Calculated properties

At the PBE level, the (001) facet of CuSe₂ (copper diselenide) (Pa3̄) (12.1 Å film) (remark: doubtful: it includes the strain energy of another functional's geometry) shows a surface energy of 0.08 J/m2. When ZrO2 (phase not stated) is measured, the electron affinity is 2.5 eV. According to PW91, the (110) surface of anatase-type ZrO2 (I41/amd) (5.7 Å film) has an electron affinity of 2.87 eV. According to PBEsol, Ag4AlGa3Se4Te4 (C2) has a volume of 27.0 Å³/atom. At the PBE level, the NiGa₂Se₄ (101) surface (I4̄2m) (4.9 Å film) shows a surface energy of 0.36 J/m2. According to HSE06, the cubic strontium disilicide (001) surface (6.5 Å film) (remark: doubtful) has a work function of 3.48 eV. Measurements on Na3Bi (bilayer (two triple layers), (001) oriented, P63/mmc) find a band gap of 0.41 eV (few layers, film, 2 layers, 5 K, scanning tunnelling spectroscopy). According to LAK, the hexagonal sodium bismuthide (101̄0) surface (P6₃/mmc) (14.0 Å film) has a calculated band gap of 0.00 eV. According to PBE, a (111) film of Ni3Pd (about 8 Å thick, with Co for the outermost Ni) has a work function of 5.00 eV. According to PBE, Bi_Si in SrAlSi (P6̄m2) (1 in 8) has a substitution energy of 0.79 eV.